Simulation summary

crystal; space group; case; experiment; method; remark; net moment [μB/atom]
L10 NiFe; P4/mmm; -1.5% biaxial strain in the (100) plane; unstrained Fe0.5Ni0.5 (alloy, Fm-3m): saturation moment per atom = 1.69 μB (experimental value quoted from Swartzendruber et al.); DFT (PBE); -; 1.57
Sr3Fe2O5Br2; I4/mmm; -; -; r2SCAN+rVV10; not the ground state; 0.79